Simulation summary

Q: What does r²SCAN+rVV10 give for the (010) surface of Nb2Cr2CN in P21/m (7.6 Å film) (remark: doubtful: it includes the strain energy of another functional's geometry)?
A: The surface energy is 3.18 J/m2.

Q: What does DFT-PBEsol give for the (311) facet of CoCu<sub>2</sub> in Fm-3m, no. 225 (8.2 Å slab)?
A: The mean distance to the nearest neighbour is 2.376 Å, the distance between the film's outermost nuclei is 5.731 Å and the shortest distance between two atoms is 2.321 Å.

Q: What does revTPSS give for a two-dimensional structure of bulk Janus 3R-MoSSe (number of layers: 4) (remark: doubtful)?
A: The work function is 5.77 eV.

Task: estimate the PBE+D3(BJ) result for a two-dimensional structure of Ta<sub>2</sub>Mo<sub>2</sub>O<sub>11</sub> in R-3m, no. 166 (number of layers: 2).
Answer: ionization energy 8.65 eV

Q: What does rev-vdW-DF2 give for Pb<sub>4</sub>SSe<sub>2</sub>Te in Cm, no. 8?
A: The volume is 29.6 Å³/atom.

Q: What does DFT-PBEsol give for the (11-20) facet of In<sub>3</sub>Ga<sub>2</sub>As<sub>3</sub>Sb<sub>2</sub> in R3m, no. 160 (6.5 Å slab)?
A: The ionization energy is 4.81 eV.

Task: estimate the DFT (LDA) result for Al<sub>4</sub>SnSiO<sub>10</sub> in Amm2, no. 38.
Answer: mean electron effective mass 0.55 m_e

Q: What does DFT-PBE give for the (110) facet of rock-salt InN (21.4 Å slab)?
A: The work function is 4.41 eV.

Q: What does revPBE+D3(BJ) give for the (111) facet of Mg<sub>3</sub>Sn in Pm-3m, no. 221 (10.3 Å slab) (remark: doubtful)?
A: The density of states within about 0.2 eV of the Fermi level is 0.367 states/eV per atom.

Q: What does DFT-PBEsol give for neutral Ge on the Si site (site 1 of 2) in GeSi<sub>2</sub>N<sub>4</sub> in P2<sub>1</sub>/m, no. 11 (28-atom supercell)?
A: The mean outward shift of the defect site's first shell of neighbours is 0.077 Å and the largest shift of a host atom is 0.090 Å.

Task: estimate the DFT (r2SCAN) result for a two-dimensional structure of GeSb<sub>2</sub>Te<sub>4</sub> in R3m, no. 160 (1 layer thick) (remark: doubtful).
Answer: electron affinity 4.12 eV

Task: estimate the Vashishta (force field) result for alpha-quartz SiO<sub>2</sub>.
Answer: volume 12.6 Å³/atom
Experiment gives it a volume of 12.58 Å³/atom (diffraction).

Q: What does HSE06@PBE give for the (100) facet of KAlF<sub>4</sub> in I-4m2, no. 119 (14.6 Å slab)?
A: The electron affinity is 2.40 eV.

Q: What does DFT-PBEsol give for Pt<sub>2</sub>Cd<sub>3</sub>InZn<sub>2</sub> in I4mm, no. 107?
A: The density of states within about 0.4 eV of the Fermi level is 0.297 states/eV per atom and the energy of mixing from PtCd2Zn and PtIn2Zn in the P4/mmm structure is -30.96 meV/atom.

Q: What does PBE+D3(BJ) give for Cd<sub>2</sub>HgCl<sub>6</sub> in C2/m, no. 12 (remark: without LO-TO splitting)?
A: The highest zone-center phonon frequency is 222 cm-1.

Q: What does DFT (LDA) give for a sheet of CrCo3O8 in R-3m (1 layer)?
A: The work function is 7.83 eV.

Q: What does MACE-MPA-0 (machine-learned potential) give for the (110) facet of AgPS<sub>3</sub> in C2/m, no. 12 (11.3 Å slab)?
A: The surface energy is 0.04 J/m2.

Task: estimate the DFT (r2SCAN) result for HfTiTa<sub>2</sub>Si<sub>8</sub> in Pm, no. 6.
Answer: density of states within about 0.4 eV of the Fermi level 0.383 states/eV per atom

Q: What does DFT-PBEsol give for Ti<sub>4</sub>PdPt<sub>3</sub>SnSi<sub>3</sub> in R3m, no. 160?
A: The hole mass (harmonic mean over directions) is 0.773 m_e and the energy of mixing from Ti4PdPt3Sn4 and Ti4PdPt3Si4 in the P-43m structure is 19.08 meV/atom.

Q: What does vdW-DF-cx give for the (010) facet of HfTiSi<sub>2</sub> in Pmc2<sub>1</sub>, no. 26 (15.3 Å slab) (remark: doubtful: it includes the strain energy of another functional's geometry)?
A: The surface energy is 2.79 J/m2.

Task: estimate the DFT-PBEsol result for the (100) facet of ZrLi in P4/nmm, no. 129 (7.5 Å slab).
Answer: surface energy 1.24 J/m2

Task: estimate the DFT-PBE result for the neutral Pt vacancy in IrPtGeSi in Pmc2<sub>1</sub>, no. 26 (32-atom supercell).
Answer: density of states within about 0.4 eV of the Fermi level 0.215 states/eV per atom

Q: What does DFT (r2SCAN) give for the neutral As self-interstitial in RbZn<sub>4</sub>As<sub>3</sub> in P4/mmm, no. 123 (32-atom supercell)?
A: The largest shift of a host atom is 1.102 Å.

Q: What does DFT (r2SCAN) give for a (0001) film of Ti (about 9 Å thick, with Ta for the outermost Ti)?
A: The density of states within about 0.2 eV of the Fermi level is 1.687 states/eV per atom.